Calculated properties

As measured, FePd3 (Pm-3m) has a = 3.848 Å (L1_2).
Task: estimate the BLYP result for L12 FePd3.
Answer: lattice parameter along the a axis 3.965 angstrom

Measurements on Br9 Rb3 Sb2 (P-3m1) find a = 7.939, c = 9.718 Å (diffraction).
Task: estimate the BEEF-vdW result for Br9 Rb3 Sb2 (P-3m1).
Answer: lattice parameter along the a axis 8.064 angstrom and lattice constant c 9.945 angstrom

In experiments on Cu1 La1 O1 Te1 (P4/nmm), a = 4.181, c = 9.342 Å (Rietveld refinement of powder diffraction).
Q: What does vdW-DF-cx give for Cu1 La1 O1 Te1 (P4/nmm)?
A: The lattice parameter along the a axis is 4.150 angstrom and the lattice constant c is 9.165 angstrom.

In the lab, ErPdBi (F-43m) shows a = 6.595 Å (300 K, powder X-ray diffraction).
Task: estimate the HSE06+D3 result for half-Heusler ErPdBi.
Answer: lattice parameter along the a axis 6.508 angstrom

Experiment gives NaB15 (Imma) a = 5.847, b = 10.298, c = 8.415 Å (diffraction, on the paper's own axes).
Task: estimate the r2SCAN-L result for the sodium boride NaB15 (Imma).
Answer: lattice parameter along the a axis 5.836 angstrom, lattice parameter b 10.257 angstrom and lattice constant c 8.437 angstrom

Measurements on Hf2Au (I4/mmm) find a = 3.231, c = 11.606 Å (X-ray powder diffraction).
Task: estimate the SCAN result for Hf2Au (I4/mmm).
Answer: lattice parameter along the a axis 3.206 angstrom and lattice constant c 11.483 angstrom

Task: estimate the rev-vdW-DF2 result for Bi1 Ge1 Rb1 S4 (P2_1/c).
Answer: lattice parameter along the a axis 6.601 angstrom, lattice parameter b 6.791 angstrom, lattice constant c 17.820 angstrom and β 108.26 deg

Experiment gives TiPd3 (P63/mmc) a = 5.48, c = 8.96 Å (D0_24).
Q: What does DFT-r2SCAN give for D024 TiPd3 (P6_3/mmc)?
A: The lattice parameter along the a axis is 5.508 angstrom and the lattice constant c is 8.996 angstrom.

Experimentally, ZnS (F-43m) has a = 5.409 Å (cubic).
Task: estimate the DFT-PBE result for zinc-blende ZnS.
Answer: lattice parameter along the a axis 5.446 angstrom

As measured, Ba3InS4Cl (I4/mcm) has a = 8.361, c = 14.381 Å (296 K, diffraction).
Task: estimate the DFT-PBEsol result for Ba3InS4Cl (I4/mcm).
Answer: lattice parameter along the a axis 8.258 angstrom and lattice constant c 14.322 angstrom

Experimentally, BaBr2 (Pnma) has a = 8.276, b = 4.956, c = 9.919 Å (quoted from Brackett et al., on the paper's own axes).
Task: estimate the DFT-r2SCAN result for orthorhombic BaBr2.
Answer: lattice parameter along the a axis 8.328 angstrom, lattice parameter b 4.992 angstrom and lattice constant c 9.979 angstrom

When Ag1 Bi1 P2 Se6 (R-3) is measured, a = 6.652, c = 39.615 Å (single crystal, 298 K, single-crystal X-ray diffraction).
Task: estimate the r2SCAN+D3 result for Ag1 Bi1 P2 Se6 (R-3).
Answer: lattice parameter along the a axis 6.662 angstrom and lattice constant c 39.984 angstrom